First-principles data

Experimentally, SiP2O7 (P21/c) has a volume of 11.01 Å³/atom (diffraction). At the r2SCAN+rVV10 level, SiP2O7 (P63/m, #176) shows a V/N of 11.4 Å³ per atom.
At the r2SCAN+U ΔSCF, scaled to measurement level, Li2YSiN3 (C2/m, #12) (remark: in a strongly distorted host) shows an estimated lowest 4f→5d absorption energy of Ce³⁺ of 2.16 eV.
At the r2SCAN meta-GGA level, Ti8Ta17W7 (Fm-3m, #225) shows a bulk modulus K of 183 GPa.
At the DFT (PBEsol) level, Rh3InPb2 (Cmmm, #65) shows a formation energy of -0.05 eV/atom.
At the RPBE level, TiFeSi(131) (P-62m, #189) (slab: large) shows a DFT-RPBE adsorption energy E_ads of H of -0.93 eV.
At the HSE06 hybrid DFT level, AlSiS3 (P-1, #2) shows a theoretical Eg (direct) of 3.43 eV.
According to r2SCAN+rVV10, SbO(SO4)F (P21/c, #14) has an energy separation to the next conduction band at the CBM of 1.20 eV, a minimum VB1–VB2 splitting over states near the VBM of 0.00 eV, an effective hole mass mh* along the direction of smallest mass of 1.89 m_e, a mh* along the heaviest direction of 44.57 m_e, a magnitude of the exchange splitting of the valence band edge of 0.00 eV and an energy separation between the highest and second-highest valence bands at the VBM k-point of 0.01 eV.
According to r2SCAN meta-GGA, α-Ta2C (P-3m1) has a bulk modulus K of 273 GPa.
At the r2SCAN meta-GGA level, Ta12Ge2C11 (P-3m1, #164) shows a ρ_calc of 13.60 g/cm3, a cohesive energy Ec of 8.09 eV/atom and a density of states at the Fermi level of 0.368 per eV per atom.
According to r2SCAN meta-GGA, Ba3Ni17Ga10 (P-3m1, #164) has a G of 38 GPa and a modulus of elasticity in tension of 101 GPa.
At the r2SCAN+rVV10 level, SrScC3 (C2/m) shows a V/N of 14.5 Å³ per atom.
At the r2SCAN meta-GGA level, SrRhAl4 (P4/nbm) shows a formation energy of -0.32 eV/atom.
At the an estimate of Ce³⁺'s light (r2SCAN+U ΔSCF and a learned potential's force constants) level, Li2SrCaGa2N4 (P21/c, #14) (site: Sr) shows a predicted Stokes shift ΔS of the Ce³⁺ activator of 0.23 eV and an estimated FWHM of each of the two Ce³⁺ emission bands at 300 K of 197 meV.
At the r2SCAN meta-GGA level, VOsBe2 (I4/mmm, #139) shows a maximum local magnetic moment of 1.06 Bohr magnetons, a magnetization of 0.00 T, an absolute spin polarisation at the Fermi level of 0.00 % and a ferromagnetic stabilization energy relative to the lowest competing magnetic order of -70.7 meV per magnetic atom.
According to r2SCAN meta-GGA, MnGeO4(110) (Cmmm, #65) (on: cation) has a NH3 adsorption energy at a metal or metalloid cation site of -1.40 eV.
According to r2SCAN meta-GGA, La6Ti4TcSb6SiO36 (P3, #143) has a ρ_calc of 5.60 g/cm3, a signed distance to the hull of all other phases (positive above) of 11 meV/atom and a cohesive energy Ec of 5.89 eV/atom.
According to r2SCAN meta-GGA, GdAl23Ge6O48 (Pm, #6) (remark: the magnetic order is undecided) has a maximum local magnetic moment of 6.79 Bohr magnetons, a magnetization of 0.10 T and a ferromagnetic stabilization energy relative to the lowest competing magnetic order of 0.0 meV per magnetic atom.
According to r2SCAN meta-GGA, ScCu(010) (Cmcm, #63) has a work function Φ of 3.53 eV.
At the r2SCAN+U level, KLiCu2Si4O10F2 (P-1, #2) shows a G of 30 GPa and a modulus of elasticity in tension of 80 GPa.
At the r2SCAN+rVV10 level, CaPbN2 (R-3m) shows a magnetic moment per atom of 0.00 μB/atom.
According to HSE06 hybrid DFT, Lu6Y5AgO18 (P-1, #2) has a theoretical Eg (direct) of 2.05 eV and a theoretical Eg (with SOC) of 1.96 eV.
At the the study of doping limits (r2SCAN, against HSE06's band edges) level, Be4ThO6 (I-42m, #121) shows a p-type pinning energy relative to the VBM of 0.66 eV.
At the DFT (PBEsol) level, the (110) surface of Ba3NTe (Cmcm) shows a surface energy of 0.32 J m-2.
According to r2SCAN meta-GGA, Ca6MgGa5 (Cmmm, #65) has a formation energy of -0.42 eV/atom.
According to r2SCAN meta-GGA, ZnGaPS (Pmn21, #31) has a ρ_calc of 4.11 g/cm3, a signed distance to the hull of all other phases (positive above) of 33 meV/atom and a cohesive energy Ec of 3.38 eV/atom.
At the r2SCAN+rVV10 level, Cs2Ba(10-10) (P63/mmc, #194) shows a surface energy of 0.17 J m-2.
At the r2SCAN meta-GGA level, Cs3CuMgSF4 (P21/m) shows a bulk modulus K of 13 GPa.
At the HSEsol level, BiCu16Zn7AlSi7Te32 (Cm, #8) shows a ρ_calc of 5.87 g/cm3 and a signed distance to the hull of all other phases (positive above) of 22 meV/atom.
At the r2SCAN, against HSE06's band edges level, interstitial H in LaCu3SeS2 (Pnma) shows an EC − ED of 1.15 eV, an acceptor energy level EA measured from the top of the valence band of 0.74 eV, an energy separation between the deepest defect level and the nearest band edge of 0.74 eV and an E_f(H_i⁺, EF = E_VBM) of 1.09 eV.
At the r2SCAN meta-GGA level, MgSe2 (Pnnm, #58) shows a magnetic moment per atom of 0.00 μB/atom.
According to r2SCAN meta-GGA, a dilute Th solute in alpha-Zr (P63/mmc) has an E_sol(Th_Zr) of 0.49 eV, a Zr-site substitutional solution enthalpy of Th at solute saturation of 0.49 eV, a ΔV per Th-for-Zr substitution of 7.9 Å^3 and a solute–vacancy binding energy of Th substituting for Zr of 0.31 eV.
According to r2SCAN+rVV10, NaLi2Sb(111) (Fm-3m, #225) has a valence band maximum below the vacuum level of 2.60 eV.